| Crystal | Symmetry | Case | Functional | Result | lab value |
|---|---|---|---|---|---|
| CrFeCoSi | F-43m | (110) surface, 4.0 Å film | GGA-PBE | theoretical band gap 0.00 eV | - |
| cubic BLi2Pt3 | P4332, #212 | - | PET-OMAD-S (machine-learned potential) | volume 12.8 Å³/atom | volume 12.84 Å³/atom (diffraction) |